First-principles data

Crystal  Space group  Case  Theory  V/N [Å³/atom]  observed
LiMnO2  Pmmn  +0.5% biaxial strain in the (010) plane  PET-OMat-S+D3(BJ) (machine-learned potential)  9  unstrained LiMnO2 (Pmmn): volume = 9.23 Å³/atom (diffraction)
AlB2-type NbB2  P6/mmm  +1% uniaxial strain along [0001]  r²SCAN  9  -
ThCr2Si2-type BaNi₂As₂  -  at a pressure of 4 GPa  GGA-PBEsol  18  -
C15 TiCo₂  Fd3̄m  -1.5% strain applied along the [001] axis  SevenNet-0 (machine-learned potential)  12  unstrained TiCo2 (Fd-3m): volume = 12.55 Å³/atom (diffraction)
InAl₅Sb₆  P31m  (101̄0) biaxial strain, ε = -2.4%  GGA-PBE  30  -
HfSi₅C₄Ge₂  P3m1  -  GGA-PBEsol  14  -
fluorite-type LuH2  Fm-3m  -1% biaxial strain in the (001) plane  PBEsol+D3(BJ)  10  unstrained LuH2 (Fm-3m): volume = 10.62 Å³/atom (diffraction)
Zn₆SSe₃Te₂  P3m1  at a pressure of 3 GPa  PW91  24  -